{"compound": "MoS2", "system": "sheet, +1% biaxial strain in its plane", "method": "non-SCC DFTB+LJ (tight binding)", "remark": "without LO-TO splitting", "ω_max(Γ) [cm⁻¹]": 718}
{"compound": "iron cobalt silicide (Fe3Co3Si2)", "space_group": "R3m", "method": "PBE+D2", "highest spin magnetic moment among all atomic sites [Bohr magnetons]": 2.767}
{"compound": "S (sulfur)", "space_group": "P3121", "measured": "S (S8 molecular solid, Fddd): density = 2.07 g/cm³ (298 K)", "method": "LDA", "D_calc [g cm⁻³]": 2.505, "mean nearest-neighbor separation [Å]": 2.081, "unit-cell edge length a [Å]": 4.081, "lattice constant c [Å]": 4.421, "average distance from the S site to its 2 nearest neighbors [Å]": 2.081}
{"compound": "Nb4CN3", "space_group": "Cmmm", "method": "BLYP", "DOS near EF (about ±0.2 eV) [states/eV per atom]": 0.413}
{"compound": "bismuth niobium telluride (BiNbTe4)", "space_group": "P21/m", "system": "at p = 3 GPa", "method": "rev-vdW-DF2", "cell volume per atom [Å³/atom]": 29.0}
{"compound": "ordered W0.5Mo0.5O2", "space_group": "P-6m2", "system": "uniaxially strained by +1% along [1-100]", "method": "r2SCAN+rVV10", "cell volume per atom [Å³/atom]": 11.4}
{"compound": "CdTeMoO6", "space_group": "P-421m", "system": "under biaxial strain of -1% in the (001) plane", "measured": "unstrained CdTeMoO6 (tetragonal, P-421m): band gap = 3.59 eV", "method": "optB88-vdW", "theoretical E_gap [eV]": 3.06}
{"compound": "Ta-Nb-Ru compound Ta5NbRu6", "space_group": "C2/m", "system": "at p = 6 GPa", "method": "PET-OMAD-S (machine-learned potential)", "cell volume per atom [Å³/atom]": 15.1}
{"compound": "gallium aluminum oxide (GaAlO3)", "space_group": "R32", "system": "under biaxial strain of +1.5% in the (0001) plane", "method": "GGA-PBEsol", "energy relative to the unstrained structure [meV/atom]": 6.091, "direction-averaged in-plane stress σip (positive for tension) [GPa]": 7.315}
{"compound": "ordered Mo0.5W0.5S2", "system": "freestanding sheet, strained +1.5% along both in-plane axes", "method": "PET-MAD-S 1.6+D3(BJ) (machine-learned potential)", "lowest q = 0 optical phonon frequency ν_opt (minus sign if imaginary) [cm⁻¹]": 136.9}
{"compound": "CdZnTe2", "space_group": "R3m", "system": "-2.4% biaxial strain in the (0001) plane", "method": "PBE+D3", "theoretical E_gap [eV]": 0.64}
{"compound": "W-Al compound WAl2", "space_group": "Cmmm", "method": "GGA-PBE", "cell volume per atom [Å³/atom]": 15.3}
{"compound": "wurtzite silicon carbide", "system": "hexagonal wurtzite as starting point", "measured": "band gap = 3.3 eV (2H)", "method": "HSE06@PBE", "theoretical E_gap [eV]": 3.20}
{"compound": "ordered ScIn0.5Ga0.5O3", "space_group": "P-6m2", "method": "GGA-PBEsol", "direction-averaged hole mass mh (harmonic mean) [m0]": 1.176}
{"compound": "barium lanthanum nickel oxide (BaLaNi2O6)", "space_group": "P4/mmm", "method": "SevenNet-0 (machine-learned potential)", "bulk modulus B [GPa]": 127}
{"compound": "GeHf5N8", "space_group": "Pm", "method": "PET-MAD-S 1.6 (machine-learned potential)", "cell volume per atom [Å³/atom]": 15.2}
{"compound": "wurtzite aluminum phosphide", "space_group": "P63mc", "method": "GGA-PBE", "CBM effective mass [m0]": 0.33}
{"compound": "indium gallium aluminum phosphide (InGaAlP3)", "space_group": "P3m1", "method": "TASK", "CBM effective mass [m0]": 0.19}
{"compound": "In4SeS", "space_group": "P3m1", "method": "LDA", "remark": "doubtful: it includes the strain energy of another functional's geometry", "heat of formation [eV per atom]": -0.30}
{"compound": "MnPS3 (manganese phosphorus trisulfide)", "space_group": "C2/m", "measured": "ordered moment = 4.43 μB (monoclinic layered, antiferromagnetic, for Mn, neutron powder diffraction)", "method": "LDA", "highest spin magnetic moment among all atomic sites [Bohr magnetons]": 4.154}
{"compound": "Ga (gallium)", "space_group": "Cmce", "measured": "volume = 19.47 Å³/atom (diffraction)", "method": "r2SCAN+D3(BJ)", "cell volume per atom [Å³/atom]": 19.0}
{"compound": "MgIn2SiO6", "space_group": "I4/m", "method": "LDA", "remark": "doubtful", "direction-averaged hole mass mh (harmonic mean) [m0]": 2.379}
{"compound": "C5Si", "space_group": "P3m1", "system": "under biaxial strain of +0.75% in the (0001) plane", "method": "r²SCAN", "direction-averaged hole mass mh (harmonic mean) [m0]": 0.492, "energy relative to the unstrained structure [meV/atom]": 1.934, "direction-averaged in-plane stress σip (positive for tension) [GPa]": 5.859}
{"compound": "CaFeO2", "space_group": "P4/mmm", "system": "on the lattice of CaCuO2", "method": "PET-OMat-S (machine-learned potential)", "bulk modulus B [GPa]": 116}